compound	space group	case	method	result	experiment
Al$_2$In$_4$Sr$_3$	C2/m, #12	-	r2SCAN	atomic volume 29.1 Å^3/atom	-
(110)-oriented Co$_2$Ga$_4$Zr$_3$ surface	C2/m, #12	14.9 Å slab	PBEsol	work function φ 4.02 eV	-
AgCu$_2$I$_4$	I$\bar{4}$, #82	neutral Cu monovacancy (V$_{Cu}$) (site 2 of 2), 35-atom supercell	r2SCAN+rVV10	density of electronic states g(E) within roughly 0.4 eV on either side of the Fermi level 0.802 states/eV per atom	-
HfPdGe	Cmc21	-	HSE06	density of electronic states g(E) within roughly 0.4 eV on either side of the Fermi level 0.197 states/eV per atom	-
(001)-oriented L-FMg$_2$N surface	-	10.0 Å slab	HSE06	conduction band minimum below the vacuum level 1.70 eV	-
Ge$_2$PS$_3$Sc$_6$	P$\bar{1}$, #2	Se atom occupying a S lattice site (Se$_{S}$) (site 1 of 2), substituted fraction x = 1/9	LDA	density of electronic states g(E) within roughly 0.4 eV on either side of the Fermi level 0.275 states/eV per atom	-
Sb$_6$SeTe$_8$	C2/m, #12	two-dimensional structure, 2-layer stack	rev-vdW-DF2	average electron effective mass 0.09 m0	-
GaNb$_6$Ti	Amm2, #38	Hf atom occupying a Ti lattice site (Hf$_{Ti}$), substituted fraction x = 1/4	SOGGA	density of electronic states g(E) within roughly 0.4 eV on either side of the Fermi level 1.045 states/eV per atom	-
BiLa$_6$O$_{12}$	R$\bar{3}$, #148	N atom occupying an O lattice site (N$_{O}$) (next to 1 Bi), substituted fraction x = 1/24	PBEsol	density of electronic states g(E) within roughly 0.4 eV on either side of the Fermi level 0.741 states/eV per atom	-
Cl$_6$CsTaTl	P3m1, #156	-	PBEsol	computed electronic band gap 0.00 eV	-
barium titanate (BaTiO$_3$)	P2$_1$/m, #11	-	rigid-ion Morse (force field)	atomic volume 20.0 Å^3/atom	BaTiO3 (R3m): volume 12.83 Å³/atom (diffraction)
Ca$_2$I$_6$Mn	R$\bar{3}$, #148	two-dimensional structure, 2-layer stack	PBEsol+DMFT	maximum long-time d-shell magnetic moment in the paramagnetic phase 4.875 Bohr magnetons; maximum equal-time d-shell moment 4.887 Bohr magnetons	-
(110)-oriented GeO$_4$V surface	I4$_1$md, #109	6.6 Å slab	r2SCAN	surface energy σ 1.15 J/m^2	-
Ni$_9$TiZr$_2$	P4/mmm, #123	neutral antisite Zr on the Ni sublattice (Zr$_{Ni}$) (site 3 of 4), 48-atom cell, chemical potentials of the pure elements	PET-OMat-S (machine-learned potential)	energy of formation 2.29 eV	-
MgLa3Pt2AuIn2	Amm2	(110) surface, 8.0 Å film	r2SCAN+SOC	work function φ 3.10 eV	-
ZrHf4Co	P4/mmm	-	PBEsol	atomic volume 19.4 Å^3/atom	-